We ran rev-vdW-DF2 on InGa2BN4 in P3m1 and found that its mh* (harmonic average over directions) is 0.463 m₀.
When Na2MnFeO3 in P212121 is calculated with PBE+U, the volume per atom is 14.0 A^3/atom.
We ran PET-OMAD-S (machine-learned potential) on ordered Hf0.75Ti0.25N in Pm-3m (-1.5% biaxial strain in the (001) plane) and found that its volume per atom is 10.6 A^3/atom.
We ran MACE-MPA-0 (machine-learned potential) on ScGe2TaO6 in Amm2 and found that its G_VRH is 30.69 GPa, its Young's modulus (Voigt–Reuss–Hill average) is 82.99 GPa, its Poisson's ratio (Voigt–Reuss–Hill average) is 0.352, its longitudinal wave speed cL in a polycrystal is 4.901 km s⁻¹, its polycrystalline shear wave velocity is 2.343 km s⁻¹ and its Debye temperature ΘD from the average sound velocity is 326.5 K.
When Hf4Zr3C3N4 in I4mm is calculated with PET-MAD-S 1.6 (machine-learned potential), the volume per atom is 12.2 A^3/atom.
We ran PET-MAD-S 1.6 (machine-learned potential) on VW3 in Cmmm (-0.5% biaxial strain in the (001) plane) and found that its volume per atom is 15.3 A^3/atom.
When Co3NiTe4 in P2/m (on the lattice of Co3PdTe4) is calculated with GGA-PBE, the DOS near EF (about ±0.2 eV) is 0.881 states/eV per atom, the spin polarization P close to the Fermi level is -7.63 % and the largest local spin magnetic moment μ_spin is 0.883 Bohr magnetons.
We ran optB88-vdW on WSTe in R3m and found that its volume per atom is 22.1 A^3/atom.
When demicheleite-(Br) (BiSBr) (-1.5% biaxial strain in the (100) plane) is calculated with PBE+D3(BJ), the volume per atom is 26.3 A^3/atom. As measured, unstrained BiSBr (Pnma) has a volume of 26.00 Å³/atom (diffraction).
When LaPt2Si in R-3m (-1% uniaxial strain along [11-20]) is calculated with GGA-PBEsol, the volume per atom is 19.8 A^3/atom.
When ordered Hf0.5Zr0.5O2 in P4/mmm is calculated with GGA-PBE, the calculated bandgap energy is 3.40 eV.
We ran GGA-PBEsol on W2MoSi6 in C222 (+2% biaxial strain in the (001) plane, other dimensions held) and found that its mean NN distance is 2.572 angstrom, its distance from tungsten to the closest atom in its first coordination shell is 2.587 angstrom and its longest W bond length in the first coordination shell is 2.717 angstrom.
We ran GGA-PBE on CdZn4S4Se in R3m (+4.5% shear strain between [1-100] and [0001]) and found that its mean NN distance is 2.395 angstrom, its distance from zinc to the closest atom in its first coordination shell is 2.358 angstrom and its longest Zn bond length in the first coordination shell is 2.475 angstrom.
When HgCd3S2Te2 in P3m1 is calculated with PET-OMat-S (machine-learned potential), the second-order elastic constant C44 is 10.24 GPa.
We ran SevenNet-0 (machine-learned potential) on Fe4CoNi3 in I4/mmm (-1.5% uniaxial strain along [001]) and found that its E_strain is 0.706 meV per atom and its uniaxial stress (tension positive) is -1.298 GPa.
We ran GGA-PBEsol on cubic AlN in F-43m and found that its calculated bandgap energy is 3.18 eV. In experiments on AlN (F-43m), the band gap is 5.34 eV (zincblende).
When Ga5AlBi6 in P3m1 is calculated with PET-OMAD-S (machine-learned potential), the G_VRH is 17.65 GPa, the Young's modulus (Voigt–Reuss–Hill average) is 45.91 GPa, the second-order elastic constant C11 is 64.02 GPa, the second-order elastic constant C12 is 30.35 GPa, the second-order elastic constant C13 is 20.72 GPa and the second-order elastic constant C33 is 74.01 GPa.
When cubic LuH2 (-2% biaxial strain in the (001) plane) is calculated with GGA-PBEsol, the DOS near EF (about ±0.2 eV) is 0.190 states/eV per atom, the average vF is 7.224 10⁵ m/s, the E_strain is 4.208 meV per atom and the average in-plane normal stress (+ tensile, − compressive) is -3.136 GPa.
When ordered ZnS0.75Se0.25 in Cmmm is calculated with GGA-PBE, the enthalpy of formation is -0.51 eV/atom.
We ran GGA-PBEsol on LuInGa2O6 in R3 (+1.6% biaxial strain in the (0001) plane) and found that its calculated smallest direct gap is 2.457 eV.
When CdHgSTe in P3m1 (+1.6% biaxial strain in the (0001) plane) is calculated with PET-OMat-S+D3(BJ) (machine-learned potential), the lowest zone-center optical phonon frequency (negative if imaginary) is 17.54 cm⁻¹.
When cubic Sc2O3 is calculated with PET-MAD-S 1.6 (machine-learned potential), the lowest zone-center optical phonon frequency (negative if imaginary) is 161.0 cm⁻¹.
We ran vdW-DF2 on VW2NbS8 in P3m1 (+2.25% biaxial strain in the (0001) plane) (remark: doubtful: the average over energy may be far from the value at the Fermi level itself, and can even change the other way) and found that its DOS near EF (about ±0.4 eV) is 0.306 states/eV per atom and its spin polarization P close to the Fermi level is -14.45 %.
We ran PET-MAD-S 1.6 (machine-learned potential) on tetragonal BaTiO3 in P4mm and found that its volume per atom is 12.9 A^3/atom. Measurements on it find a volume of 12.86 Å³/atom (diffraction).